First-principles data

| Compound | Space group | System | Functional | Remark | Result | experiment |
|---|---|---|---|---|---|---|
| c-boron nitride | - | (110) facet, thickness t = 15.3 Å | LDA | - | surface energy 3.48 J m-2 | - |
| InGaP2 | R-3m | neutral Ga-on-P antisite, 28-atom host supercell, chemical potentials taken from the elemental phases | r²SCAN | - | formation energy E_f -0.11 eV | - |
| Zr2CS MAX phase | P63/mmc | (11-20) surface, 5.1 Å film | revPBE | - | DOS within ~0.2 eV of E_F 0.406 states/eV per atom | - |
| Pb5S4Se | Immm | - | AM05 | doubtful: it includes the strain energy of another functional's geometry | formation enthalpy -0.57 eV atom⁻¹ | - |
| tantalum pentoxide | Pmmn | Cl incorporated on the O sublattice (site 3 of 3), 10% Cl doping | PBEsol | doubtful: the moment doesn't fit the electron count, so bands are partly filled on this k-mesh | total spin moment per cell 0.589 μB; largest on-site spin moment 0.100 μB | - |
| LiNbS3 | R3c | (11-20) facet, thickness t = 9.5 Å | LDA | - | ionization potential 6.46 eV | - |
| gallium phosphide | - | - | AM05 | - | V/N 20.5 Å3/atom | volume = 20.24 Å³/atom (diffraction) |
| WMoTe4 | Pm | sheet, 1 layer | LDA (VWN) | - | N(E_F) 0.200 states/eV per atom | - |
| Mg2HgZnTe4 | R3m | (11-20) facet, thickness t = 4.6 Å | PBE | - | CBM depth below vacuum 3.45 eV | - |
| ZrAsBr | - | O incorporated on the Br sublattice in a sheet, 1 out of 12 | LDA | doubtful | mean distance between the dopant and its 3 nearest neighbours 2.085 Å | - |
| AlIn2NP2 | Pm | - | r²SCAN | - | energy of mixing ΔE_mix (reference states: In3NP2 and Al3NP2, both in space group Pm) 35.71 meV/atom | - |
| NiBrI | R3m | neutral Ni vacancy defect, supercell of 24 atoms | PBE+D3(BJ) | doubtful: the moment doesn't fit the electron count, so bands are partly filled on this k-mesh | total spin moment per cell 3.338 μB; largest on-site spin moment 1.223 μB | - |